## HgZnSTe in Pmm2, +1.5% shear strain between [100] and [001]
DFT (PBEsol) results
remark: without LO-TO splitting
ω_max(Γ): 242 1/cm

## HfWO5 in Pm, +1% biaxial strain in the (001) plane
DFT (PBE) results
E_strain: 2.438 meV/atom
mean in-plane stress (negative in compression): 2.816 GPa

## SnBaO2 in P4mm, on the lattice of PbSnO2
rev-vdW-DF2 results
remark: without LO-TO splitting
ω_max(Γ): 451 1/cm

## WSO6, nanosheet
DFT (PBE) results
computed band gap Eg: 0.00 eV

## Fe5Co4Pd in P4/mmm, +1% biaxial strain in the (001) plane
DFT (LDA) results
net spin moment: 2.08 μ_B/atom

## niobium carbide (NbC) in Fm-3m, on the lattice of HfC
SevenNet-0 (machine-learned potential) results
bulk modulus: 195 GPa
measured: unstrained NbC (Fm-3m): bulk modulus 296 GPa

## D022 Ni3V in I4/mmm, -0.5% uniaxial strain along [001]
PET-OMat-S (machine-learned potential) results
E_strain: 0.140 meV/atom
uniaxial stress (tension positive): -0.841 GPa

## BiSr2AsO6 in I4/m, -4.5% biaxial strain in the (001) plane
HSE06@PBE results
computed minimum direct band gap: 3.725 eV

## In8Te2Se3S3 in P3m1, +0.8% uniaxial strain along [1-100]
PBE+D3(BJ) results
E_strain: 0.299 meV/atom
uniaxial stress (tension positive): 0.420 GPa

## VTa2N3 in P-6
DFT (PBE) results
ρ_calc: 11.61 g/cm3
⟨dNN⟩: 2.062 Å
lattice parameter a: 5.135 Å
lattice parameter c: 2.848 Å
mean distance between the vanadium site and the 6 closest atoms: 2.103 Å

## InAlPSb in Pmm2, +2% biaxial strain in the (001) plane
GW (G0W0@PBE) results
computed band gap Eg: 0.66 eV

## Ni3Cu in Pm-3m, at 6 GPa
EAM (force field) results
cell volume per atom: 10.8 Å^3/atom

## CdI2-type iron(II) bromide
rev-vdW-DF2 results
mean density of states in a window of roughly ±0.2 eV centred on EF: 0.941 states/eV per atom
average electron speed at the Fermi level: 1.236 10⁵ m/s
spin polarisation near the Fermi level: -100 %
maximum site-projected spin moment: 3.452 Bohr magnetons
measured: ordered moment 4.4 μB (CdI2-type, for Fe)

## Zr3La4O12 in R-3
MACE-MPA-0 (machine-learned potential) results
remark: without LO-TO splitting
ω_max(Γ): 696 1/cm

## TiGeSi2O8 in P3m1, on the lattice of ZrGeSi2O8
revTPSS results
harmonic average of the effective mass of holes over crystal directions: 1.892 m_0

## Ag2InGaTe4 in Ama2
DFT (PBE) results
mean density of states in a window of roughly ±0.4 eV centred on EF: 0.197 states/eV per atom